With r2SCAN+rVV10, we obtain for SrLi2Te2 (P-3m1) a formation energy of -1.5 eV/atom.
With r2SCAN, we obtain for AlBe2F7 (C2/m) a formation energy of -3.6 eV/atom.
Calculations on AlSiCN (P3m1) with r2SCANh yield a formation energy of -0.9 eV/atom.
Calculations on MoLaN3H2 (P4mm) with r2SCAN yield a formation energy of -0.6 eV/atom.
Calculations on Re2ScO6 (P4_2/mnm) with r2SCAN yield a formation energy of -2.2 eV/atom.
With PBE, we obtain for LaGdFeGe2 (C2/m) a formation energy of -0.6 eV/atom.
Calculations on Tl2Si2Te5 (C2/c) with r2SCAN+rVV10 yield a formation energy of -0.2 eV/atom.
With r2SCAN+U, we obtain for NdMnReO6 (P21) a formation energy of -2.5 eV/atom.
Calculations on Mo7Ta4B8 (Immm) (spin-unpolarized) with PBE yield a formation energy of -0.6 eV/atom.
Calculations on V3Li5Te7O30 (P1) with r2SCAN+U yield a formation energy of -1.6 eV/atom.
With PBE, we obtain for calcium sulfite (CaSO3) (P2_1/m) a formation energy of -2.1 eV/atom. When CaSO3 (phase not stated) is measured, the formation enthalpy is -1156 kJ/mol, or -2.396 eV/atom (298 K).
Calculations on CsCl2 (P4_2/nmc) with r2SCAN yield a formation energy of -1.5 eV/atom.
With r2SCAN+U, we obtain for magnesium metavanadate (MgV2O6) (C2) a formation energy of -2.5 eV/atom. When MgV2O6 (C2/m) is measured, the formation enthalpy is -2200 kJ/mol (298 K, Kubaschewski's thermochemical tables).
With r2SCAN, we obtain for CuNaF5 (P2_1) a formation energy of -1.8 eV/atom.
Calculations on ordered Cd0.5Zn0.5Cl2 (P2_1/m) with r2SCAN+rVV10 yield a formation energy of -1.4 eV/atom.
With r2SCAN, we obtain for Ir7Y2LaB2 (R-3m) a formation energy of -0.8 eV/atom.
With r2SCAN+U, we obtain for Fe5CoO8 (P222_1) a formation energy of -1.6 eV/atom.
Calculations on SrLiAs (P-6m2) with r2SCAN yield a formation energy of -1.2 eV/atom.
Calculations on Mn2O3(OH) (P21) with r2SCAN+U+rVV10 yield a formation energy of -1.7 eV/atom.
Calculations on MnNa2O3 (C2/m) with PBE yield a formation energy of -1.7 eV/atom.
Calculations on AuTe2I (Pmma) with r2SCAN yield a formation energy of -0.1 eV/atom.
Calculations on Mn2Te3O8 (C2/c) with r2SCAN+U yield a formation energy of -1.5 eV/atom.
Calculations on RbTa2Se4 (P-6m2) (no spin) with PBE yield a formation energy of -1.0 eV/atom.
Calculations on Sr2Ru3O10 (C2/m) with r2SCAN yield a formation energy of -1.6 eV/atom.